Formula, Symmetry, System, lab value, Functional, Calculated band gap [eV]
CoK3F6, "Fm-3m, no. 225", -, -, PBEsol, 0.0
ordered W0.5Mo0.5S2, -, 2D form, -, WC, 0.0
β-NaFeO2-type ZnGeN2, -, "+3% biaxial strain in the (001) plane, other dimensions held", "unstrained ZnGeN2 (Pna21): band gap 3.2 eV (powder, diffuse reflectance at room temperature)", HSE06@PBE, 2.8
Ag3CsO2, "P-3m1, no. 164", -, -, HSE06, 2.5
Sr2TiSnO6, P4/mcc, -, -, PBE0, 5.1
YScInN3, Imm2, on the lattice of YScGaN3, -, revPBE, 1.2
In2Ga2PBi3, "Pmm2, no. 25", -, -, RPBE, 0.0
KF, "Fm-3m, no. 225", at 5 GPa, KF (Fm-3m) at ambient pressure: band gap 10.9 eV, rSCAN, 7.4
Pd2PtTiSi4, "Pm, no. 6", -, -, PBEsol, 0.0
ordered GeSe0.75Te0.25, "Pm, no. 6", -, -, PBE0@PBE, 1.5
Sc2InN3, "P-3m1, no. 164", -, -, HSE06, 2.2
Ag4I3Cl, Pm-3m, -, -, WC, 0.2
ordered WSe1.5Te0.5, -, 2D form, -, HSE06, 1.9
Ge6Si5C, "P3m1, no. 156", -2.4% biaxial strain in the (11-20) plane, -, PBE, 0.0
W3Zr4N7, "C2/m, no. 12", -, -, LDA, 0.0
SiGeN2O, "P21, no. 4", +2% biaxial strain in the (100) plane, -, HSE06@PBE, 5.1